At the PBEsol level, a (0001) slab of 2H-Ag (7.1 Å thick) (remark: doubtful: the k-mesh, or the interpolation on it, may be too coarse) shows a work function of 4.6 eV. Measurements on Ag (Fm-3m) find a work function of 4.74 eV.
According to PBE, a (311) slab of antifluorite Be₂B (Fm3̄m) (11.0 Å thick) has a work function of 4.9 eV.
At the PBE level, a (111) slab of cubic Pd₃Li (Pm3̄m) (6.7 Å thick) shows a work function of 4.6 eV.
According to PBE, a (110) slab of cubic TiSi (Fm3̄m) (7.2 Å thick) has a work function of 4.5 eV.
According to PBE, a nanosheet of Janus PtSSe (3L) (remark: doubtful) has a work function of 4.3 eV.
According to r²SCAN+rVV10, a (010) slab of monoclinic HfCoNiSi₂ (C2/m) (3.7 Å thick) has a work function of 4.8 eV.
At the LDA level, As substituting for Se (site 3 of 3) in a sheet of Sn3SSe3Te2 (11.1% As) (remark: doubtful: the k-mesh, or the interpolation on it, may be too coarse) shows a work function of 5.5 eV.
At the LDA+SOC level, a sheet of 4H-NbSe2 (P-6m2) (1 layer) shows a work function of 5.8 eV. Experimentally, NbSe2 (P63/mmc) has a work function of 5.9 eV.
At the rev-vdW-DF2 level, a nanosheet of rhombohedral GeSb₂Te₄ (R3m) (2L) (remark: doubtful) shows a work function of 4.4 eV.
According to r²SCAN+SOC, a (100) slab of orthorhombic BaSi (Cmcm) (9.9 Å thick) has a work function of 2.8 eV.
According to PBE, a (110) slab of tetragonal RhNiAl₂ (P4/mmm) (8.4 Å thick) has a work function of 4.8 eV.
According to LDA, the (010) surface of TaNbAl6 (C2/m) (9.6 Å film) has a work function of 4.3 eV.
According to PBE, a (001) slab of orthorhombic Ta₂VC₃ (Immm) (13.7 Å thick) has a work function of 4.0 eV.
At the PBEsol level, a (100) slab of orthorhombic RuSe₂ (Pnnm) (9.8 Å thick) shows a work function of 4.8 eV.
According to PBEsol, the (11-20) surface of WC-type NbN (P-6m2) (7.3 Å film) has a work function of 4.1 eV. Experiment gives NbN (phase not stated) a work function of 3.92 eV.
At the PBEsol level, a (0001) slab of hexagonal Mn₃Sn (P6₃/mmc) (4.2 Å thick) shows a work function of 4.5 eV.
According to PBEsol, a (001) slab of monoclinic TiMo (P2₁/m) (10.1 Å thick) has a work function of 3.5 eV.
At the r2SCAN level, a (101̄0) slab of trigonal Ta₂NbC₃ (P3̄m1) (10.9 Å thick) shows a work function of 4.2 eV.
According to r2SCAN, a (010) slab of monoclinic TiNbCN (C2/m) (4.6 Å thick) has a work function of 3.7 eV.
At the PBE+D3(BJ) level, a nanosheet of rhombohedral SbGaSe₂Te (R3m) (2L) (remark: doubtful) shows a work function of 4.1 eV.
At the revPBE level, a (001) slab of monoclinic Fe₄Co (C2/c) (8.8 Å thick) (remark: doubtful) shows a work function of 4.0 eV.
At the PBE level, the (110) surface of Si2SnGe (P4/mmm) (10.9 Å film) shows a work function of 4.4 eV.
At the PBE level, a (010) slab of orthorhombic TiIrO₄ (Cmmm) (9.7 Å thick) shows a work function of 5.7 eV.
According to PBEsol, a (110) slab of Al (11.4 Å thick) has a work function of 4.2 eV. In experiments on it, the work function is 4.28 eV (fcc, (110) face).
At the PBEsol level, a (111) slab of cubic VZn₃ (Pm3̄m) (4.3 Å thick) shows a work function of 4.4 eV.
According to r2SCAN, a (0001) slab of hcp Ni (6.0 Å thick) has a work function of 4.9 eV. Experimentally, Ni (Fm-3m) has a work function of 4.9 eV (approximate value, surface cleanliness uncertain).
At the PBE level, a (0001) film of Rh (about 11 Å thick) shows a work function of 5.2 eV.
At the PBE level, a (100) slab of tetragonal SrCdSi₃ (I4mm) (9.3 Å thick) shows a work function of 3.5 eV.
At the r2SCAN level, a (110) slab of orthorhombic ordered Zr₀.₅Ti₀.₅Si₂ (F222) (6.4 Å thick) shows a work function of 4.0 eV.
At the PBEsol+SOC level, the (001) surface of rock-salt AlAs (Fm-3m) (7.9 Å film) shows a work function of 4.9 eV.
According to PBE, a (110) slab of zinc-blende FeN (10.5 Å thick) (remark: doubtful) has a work function of 5.1 eV.
According to PBE, a (0001) slab of hexagonal Co₃Ir (P6₃/mmc) (4.1 Å thick) has a work function of 5.1 eV.